First-principles data

PBE+D3(BJ) gives Al on the Si site in willemite-II Si₃N₄ (substituted fraction x = 1/24) a net spin magnetic moment per cell of 1 μB and a largest single-site spin moment (m_max) of 0.054 μB. DFT-LDA predicts that Bi on the Sn site in ordered Sn₀.₂₅Si₀.₂₅Ge₀.₅ (space group R3m) (Bi doping level: 14.3%) has a calculated energy separation between the highest filled and lowest empty states of 0.000 eV. GGA-PBEsol predicts that ordered Mg₀.₅Zn₀.₅S₀.₂₅Te₀.₇₅ (space group Cm) has an average electron effective mass of 0.16 m₀. optB88-vdW predicts that a (111)-oriented surface of HgPt₃ (space group Pm-3m) (film thickness 11.5 Å) (remark: doubtful: it includes the strain energy of another functional's geometry) has a surface energy of 1.21 J/m2. r2SCAN meta-GGA gives Mg on the Li site in Nowotny–Juza ZnLiP (substituted fraction x = 1/16) a substitution energy of 2.06 eV. r2SCAN meta-GGA gives a (100)-oriented surface of AlIn₂P₂As (space group Imm2) (film thickness 8.3 Å) an ionization energy of 5.60 eV. MACE-MPA-0 (machine-learned potential) gives In₂ScYN₄ (space group R-3m) a V/N of 13.1 Å³ per atom. GGA-PBEsol gives a 2D sheet of Sr₂SbPSe₆ an average nearest-neighbor distance ⟨dNN⟩ of 2.511 Å, a thickness excluding van der Waals radii of 3.635 Å, a lattice parameter a of 7.018 Å, a mean nearest-neighbour (NN) distance of antimony for a coordination number of 4 of 2.509 Å and a mean nearest-neighbour (NN) distance of phosphorus for a coordination number of 4 of 2.293 Å. HSE06+D3(BJ) predicts that a (11-20)-oriented surface of ordered Sr₀.₅Ca₀.₅O (space group P-6m2) (film thickness 5.1 Å) has an electron affinity of 1.44 eV. MACE-MPA-0 (machine-learned potential) predicts that a neutral Zr vacancy (site 1 of 2) in HfZr3O8 (space group I-42m) (24-atom cell, from the pure elements) has an E_f of 15.19 eV. DFT-LDA predicts that C on the B site in BSb (space group F-43m) (substituted fraction x = 1/27) has a substitution energy of 2.62 eV. As measured, Ru2LaSi2 (I4/mmm) has a = 4.22, c = 9.951 Å (diffraction). GGA-PBEsol gives Ru₂LaSi₂ (space group I4/mmm) a lattice parameter a of 4.199 Å and a c-axis length of 9.846 Å. revPBE predicts that a (11-20)-oriented surface of InAg₃ (space group P-6m2) (film thickness 4.6 Å) has a work function Φ of 3.96 eV. Experimentally, bulk LiCl (NaCl structure, Fm-3m) has a band gap of 9.4 eV. HSE06@PBE gives a (001)-oriented surface of B1 LiCl (film thickness 10.2 Å) a calculated electronic band gap of 7.10 eV. GGA-PBE gives Ga on the Si site (next to 4 Ni) in Ni₃CoSi₈ (space group Pmmm) (substituted fraction x = 1/16) (remark: doubtful: it includes the strain energy of another functional's geometry) a substitution energy of -0.08 eV. r2SCAN meta-GGA predicts that a neutral O-site vacancy (2-fold site) in Ag₂O₃ (space group Fdd2) (30-atom supercell, Ag-rich conditions) (remark: doubtful: it includes the strain energy of another functional's geometry) has an E_f of 0.35 eV. PW91 gives a (110)-oriented surface of Mo₂WTa (space group Fm-3m) (film thickness 9.1 Å) a D(E) averaged from about 0.2 eV below to about 0.2 eV above EF of 0.740 states/eV per atom. PET-OMAD-S (machine-learned potential) predicts that W substituting for Nb (site 4 of 4) in Nb6AsP5 (space group C2) (1 in 30) has a substitution energy of 1.11 eV. GGA-PBE predicts that Cd on the Hg site in HgSe (space group P3₂21) (substituted fraction x = 1/12) has a c-axis length of 9.992 Å, a mean dopant-site bond length (CN = 2) of 2.639 Å and a ΔV/V (per-atom volumes) of -2.705 %. PBE0@PBE predicts that the (100) surface of AlGa2P3 (space group Cmc21) (11.6 Å film) has an ionization energy of 6.33 eV. DFT-LDA gives ordered Sn₀.₅Ge₀.₂₅Si₀.₂₅ (space group P3m1) a D(E) averaged from about 0.2 eV below to about 0.2 eV above EF of 0.235 states/eV per atom. GGA-PBE predicts that Al₃BAs₄ (space group R3m) has a calculated direct band gap of 0.547 eV. DFT-LDA gives Al₆WTi (space group P4/mmm) a D(E) averaged from about 0.4 eV below to about 0.4 eV above EF of 0.356 states/eV per atom. Measurements on AlN (P63mc) find an ionisation energy of 9.5 eV (air-exposed epitaxial film, unchanged after sputter and anneal, synchrotron ARUPS). SCAN predicts that a 2D sheet of AlN (space group P-6m2) (3-layer slab) has an ionization energy of 5.27 eV.